{"formula": "Pd", "sg": "Fm-3m", "observed": "volume = 14.71 Å³/atom (diffraction)", "xc": "LDA", "volume [Å³/atom]": 14}
{"formula": "Ga4AsBi3", "sg": "Amm2, No. 38", "xc": "AM05", "remark": "doubtful: it includes the strain energy of another functional's geometry", "formation energy [eV/atom]": 0.0}
{"formula": "WTe2 (tungsten telluride)", "case": "sheet, biaxially strained in plane by +1%", "xc": "WC", "electron affinity [eV]": 3.6}
{"formula": "KLaTe2", "sg": "R-3m", "case": "+3% uniaxial strain along [1-100]", "observed": "unstrained KLaTe2 (R-3m): volume = 38.36 Å³/atom (diffraction)", "xc": "PBE", "volume [Å³/atom]": 40}
{"formula": "LiF", "sg": "Fm-3m", "observed": "volume = 8.17 Å³/atom (diffraction)", "xc": "r²SCAN", "volume [Å³/atom]": 8}
{"formula": "HfPt2Te6 (hafnium platinum telluride)", "sg": "C2/m, No. 12", "xc": "optB86b-vdW", "remark": "doubtful: it includes the strain energy of another functional's geometry", "formation energy [eV/atom]": -0.4}
{"formula": "BaTi2HfO6 (barium titanium hafnium oxide)", "sg": "R32, No. 155", "xc": "vdW-DF-cx", "net magnetic moment [μB/atom]": 0.2}
{"formula": "Ca2RuO4 (calcium ruthenium oxide)", "sg": "Cmce, No. 64", "xc": "rSCAN", "net magnetic moment [μB/atom]": 0.3}